Computed values

Q: What does r²SCAN give for cryolite-type trisodium hexafluorochromate?
A: The volume is 12.1 Å^3/atom.
Measurements on Na3CrF6 (P21/c) find a volume of 12.39 Å³/atom (diffraction).